DFT results

compound  space group  system  functional  remark  computed smallest valence-to-conduction band gap at the same k-point [eV]  experiment
tetragonal CsKNa2Cd4P4  I4mm  -  M06-SX  -  0.877  -
Sn5SSe3Te  I4mm  -  HSE03  doubtful: the gap is so narrow that the bands may be crossed or inverted  0.184  -
C6H4N2O  P21/c  at 1 GPa  HSE06+D3  -  3.521  -
zinc-blende magnesium telluride  -  +0.5% biaxial strain in the (110) plane  PBEsol  -  2.287  unstrained MgTe (F-43m): band gap = 3.5 eV (quoted in the Experimental column of Table 1)